crystal  symmetry  system  method  remark  result  expt.
Pb$_2$Se$_2$SnTe  I4/mmm  -  GGA-PBE  -  volume 31.4 Å³/atom  -
K2TaSbO6  Fm-3m  -  SevenNet-l3i5 (machine-learned potential)  -  formation energy -2.12 eV/atom  -
chalcopyrite-type GeP$_2$Zn  -  -  r²SCAN  -  computed smallest direct gap 1.626 eV  smallest direct gap 2.37 eV (chalcopyrite, 298 K)
SnSSe  -  sheet, on the lattice of PtSSe  HSE  -  computed band gap 1.46 eV  -
O$_8$Ti$_3$V  Cm  biaxially strained by -1% in the (001) plane  GGA-PBE  -  longest distance from Ti to its first shell of neighbours 2.049 Å; strain normal to the (001) plane 1.532 %  -
AgPd$_3$  Cmmm  -  GGA-PBEsol  -  density 11.83 g/cm³; mean distance to the nearest neighbour 2.745 Å; lattice constant a 5.497 Å; lattice constant b 7.946 Å; lattice constant c 2.745 Å; mean distance from the Pd site to its 12 nearest neighbours 2.768 Å  -
BiSbSe$_3$  -  two-dimensional structure, biaxial strain ε$_∥$ = +3%  HSEsol  -  computed smallest direct gap 1.068 eV  -
SnSiO4  Pc  +2% uniaxial strain along [010]  PET-MAD-S 1.6 (machine-learned potential)  -  energy relative to the unstrained cell 0.468 meV/atom; uniaxial stress, positive in tension 0.477 GPa  -
GeSi2O6  C2  -  GGA-PBE  -  volume 13.7 Å³/atom  -
ScSbSeTe2  P21/m  -3% biaxial strain in the (001) plane  GGA-PBEsol  -  electron effective mass 0.67 m_e  -
ordered Ga$_{0.4}$Al$_{0.6}$Sb  R3m  -  DFT-LDA  -  volume 28.4 Å³/atom  -
AsGa$_3$P$_2$  I$\bar{4}$m2  -  GGA-PBE  -  density 4.401 g/cm³; mean distance to the nearest neighbour 2.408 Å; lattice constant a 3.951 Å; lattice constant c 16.73 Å; mean distance from the Ga site to its 4 nearest neighbours 2.418 Å  -
Ni$_3$PtSi$_4$  Pm  [100]–[010] shear strain: +6.75%  GGA-PBE  -  density of states within about 0.2 eV of the Fermi level 0.309 states/eV per atom; energy relative to the unstrained cell 19.62 meV/atom; shear stress 7.049 GPa  -
Ru4PbSi3  R3  -  r²SCAN  -  density 9.857 g/cm³; mean distance to the nearest neighbour 2.443 Å; lattice constant a 6.789 Å; lattice constant c 8.808 Å; mean distance from the Pb site to its 13 nearest neighbours 2.868 Å  -
LaO$_6$V$_2$Y  Pmn2$_1$  [001]–[100] shear strain: +3%  GGA-PBEsol  -  mean distance to the nearest neighbour 2.049 Å; shortest distance from V to its first shell of neighbours 1.971 Å; longest distance from V to its first shell of neighbours 2.014 Å  -
ordered SnSe$_{0.75}$S$_{0.25}$  Pm$\bar{3}$m  fixed Pb$_4$Se$_3$S cell  GGA-PBE  -  bulk modulus 35 GPa  -
AsIn$_3$PSb  Cm  uniaxial strain ε = +1.5% along [100]  GGA-PBEsol  -  volume 29.2 Å³/atom  -
rock-salt ZrN  Fm-3m  +2% biaxial strain in the (001) plane  r²SCAN  -  density of states within about 0.2 eV of the Fermi level 0.335 states/eV per atom; mean Fermi velocity 10.02 10⁵ m/s; energy relative to the unstrained cell 17.19 meV/atom; mean in-plane stress, positive in tension 11.01 GPa  -
OP$_2$SiTi  Cc  -  GGA-PBEsol  -  mean distance from the P site to its 3 nearest neighbours 2.348 Å  -
CoCu  Pmm2  biaxially strained by -1.5% in the (001) plane  GGA-PBEsol  -  longest distance from Cu to its first shell of neighbours 2.601 Å; strain normal to the (001) plane 1.382 %  -
LaORbSe  Pmm2  -  GGA-PBE  -  elastic Debye temperature 176.3 K  -
GaIn$_2$SeTe$_2$  Immm  uniaxial strain ε = +1.5% along [010]  PBEsol+D3(BJ)  -  computed band gap 0.00 eV  -
Zr2VRu3Si3  Amm2  +1.2% biaxial strain in the (001) plane  GGA-PBE  -  density of states within about 0.2 eV of the Fermi level 0.657 states/eV per atom; spin polarisation near the Fermi level 22.09 %; largest spin moment on one atom 0.945 μB; energy relative to the unstrained cell 4.613 meV/atom; mean in-plane stress, positive in tension 3.901 GPa  -
HfO$_2$  C2/m  biaxially strained by +1.6% in the (100) plane  GLLB-SC  -  electron effective mass 2.21 m_e  -
Cu$_7$Ni  Fm$\bar{3}$m  -  GGA-PBEsol  -  volume 11.2 Å³/atom  -
ordered Mg$_{0.5}$Zn$_{0.5}$S  P$\bar{4}$m2  -  r²SCAN  -  computed band gap 3.12 eV  -
Cd$_2$MgSeTe$_2$  P3m1  -  revPBE+D3  -  elastic Debye temperature 148.6 K  -
alpha-SeSn  Pnma  biaxially strained by -1.6% in the (100) plane  DFT-LDA  -  volume 25.0 Å³/atom  unstrained SeSn (Fm-3m): volume 27.27 Å³/atom (diffraction)
Pt  Fm-3m  -  GGA-PBEsol  -  density of states within about 0.2 eV of the Fermi level 1.767 states/eV per atom; mean Fermi velocity 4.371 10⁵ m/s; shear modulus (Hill average) 66.45 GPa; Young's modulus (Hill average) 185.2 GPa; elastic constant C11 361.0 GPa; elastic constant C12 254.9 GPa  shear modulus 59.7 GPa, Young's modulus 172 GPa (in tension), C11 347 GPa (fcc), C12 251 GPa (fcc)
BiSb3Se6  R3m  +1.5% shear strain between [1-100] and [0001]  PBE+D3(BJ)  -  energy relative to the unstrained cell 0.591 meV/atom; shear stress 0.480 GPa  -
AsO$_6$Pb$_2$Ta  Pmm2  -  GGA-PBEsol  -  volume 14.3 Å³/atom  -
C$_2$GaV  P3m1  biaxially strained by +1% in the (0001) plane  GGA-PBE  doubtful: the average over energy may be far from the value at the Fermi level itself, and can even change the other way  density of states within about 0.4 eV of the Fermi level 0.364 states/eV per atom  -